Na3As in Fm-3m, -1% uniaxial strain along [110]
functional: SevenNet-0+D3(BJ) (machine-learned potential)
min. optical phonon freq. at Γ (imag. as negative): 88.99 cm-1

ordered GeS0.125Se0.875 in Pm, #6, sheared by +1.2% between the [010] and [100] axes
functional: rev-vdW-DF2
nearest-neighbor distance averaged over all atoms: 2.566 Å
minimum first-shell coordination distance d_min of S: 2.442 Å
longest S–neighbour distance in the first coordination sphere: 2.514 Å

Sb2WO6 in Aea2, +4.5% biaxial strain in the (010) plane
functional: HSE06@PBE
computed minimum direct energy gap: 3.320 eV
lab value: Sb2WO6 (P-1): band gap 2.42 eV (nanostructure, UV-vis absorption edge of a suspension)

Si2CGe in Pmn21
functional: MACE-MPA-0 (machine-learned potential)
remark: doubtful: it relaxed to a cell whose proportions differ from the given one's by over 8%
E_form: 0.2 eV per atom

CaTiO2Se in P3m1, #156
functional: DFT-PBE
atomic volume: 15 Å³ per atom

GaAlO3 in R32, on the lattice of InAlO3
functional: DFT (r2SCAN)
remark: doubtful
orientationally averaged effective hole mass (harmonic average): 1.721 m_e

SrCo5In in R-3m, #166
functional: DFT-PBE
total magnetic moment per atom: 1.0 μB/atom

Se2S in C2, #5, -2% (001) biaxial strain
functional: PBE+D3(BJ)
remark: doubtful
static dielectric constant: 18

TaW in P2/m, #10, +1% uniaxial strain parallel to [100]
functional: DFT (r2SCAN)
average DOS within approximately ±0.2 eV of the Fermi level: 0.732 states/eV per atom
ΔE vs. the undeformed cell: 0.954 meV/atom
applied uniaxial stress (σ > 0 for tension): 1.756 GPa

Pb2HfNbO6 in P4/mmm, #123
functional: DFT-PBE
average DOS within approximately ±0.2 eV of the Fermi level: 0.384 states/eV per atom

HfNiGeSi in Pmn21, #31, (010) biaxial strain, ε∥ = +2.4%, ε⊥ = 0
functional: SevenNet-0 (machine-learned potential)
remark: doubtful: it relaxed to a cell whose proportions differ from the given one's by over 8%
ΔE vs. the undeformed cell: 16.62 meV/atom
mean biaxial stress (tension positive): 6.518 GPa

spinel LiTi2O4, +1.5% (001) biaxial strain
functional: MACE-MPA-0 (machine-learned potential)
atomic volume: 11 Å³ per atom
lab value: unstrained LiTi2O4 (Fd-3m): volume 10.55 Å³/atom (diffraction)

wurtzite AlP in P63mc
functional: DFT-PBE
computed band gap Eg: 1.9 eV
lab value: AlP (phase not stated): band gap 2.45 eV (approximate)

zinc-blende SiGe in F-43m, -1% uniaxial strain along [111]
functional: DFT-PBEsol
remark: without LO-TO splitting
maximum zone-center phonon frequency (no LO-TO splitting): 415 cm-1
lab value: Si0.5Ge0.5 (diamond-type random alloy, Fd-3m): highest zone-centre phonon 490 cm⁻¹ (film, 300 K, Raman scattering)

FeBO3 in R-3c, #167, keeping the ScBO3 lattice
functional: CHGNet 0.3.0 (machine-learned potential)
min. optical phonon freq. at Γ (imag. as negative): -78.02 cm-1

InN in F-43m, -4.5% biaxial strain in the (001) plane, other dimensions held
functional: DFT-PBE
remark: without LO-TO splitting
maximum zone-center phonon frequency (no LO-TO splitting): 516 cm-1
lab value: InN (F-43m): highest zone-centre phonon 457 cm⁻¹ (film, Raman scattering)

As2Se3, atomically thin sheet
functional: DFT-PBE
electron affinity: 3.4 eV

ScCu4In3O8 in C2/m, +1.6% biaxial strain in the (001) plane
functional: DFT-PBE
remark: doubtful
orientationally averaged effective hole mass (harmonic average): 2.932 m_e

WTe2, atomically thin sheet, +1.5% in-plane biaxial strain
functional: PBE+SOC
orientationally averaged effective hole mass (harmonic average): 0.255 m_e
ΔE vs. the undeformed cell: 4.914 meV/atom
avg. in-plane σ2D (tension > 0): 1.431 N/m

NaNO2 in Imm2
functional: PET-MAD-S 1.6 (machine-learned potential)
min. optical phonon freq. at Γ (imag. as negative): 127.8 cm-1

3R-MoSe2 in R3m, -1% biaxial strain in the (0001) plane
functional: PBE+D3(BJ)
computed band gap Eg: 0.8 eV
lab value: MoSe2 (R3m): optical gap 1.54 eV (nanostructure, 1 layer, photoluminescence)

Pt6GeSi2 in P-6, #174, under 9 GPa pressure
functional: PET-OMAD-S (machine-learned potential)
atomic volume: 14 Å³ per atom

Ti2Rh in I4/mcm, #140
functional: optB88-vdW
average DOS within approximately ±0.2 eV of the Fermi level: 1.765 states/eV per atom

Sr3MgPtO6 in R-3c, #167
functional: DFT (LDA)
computed band gap Eg: 2.7 eV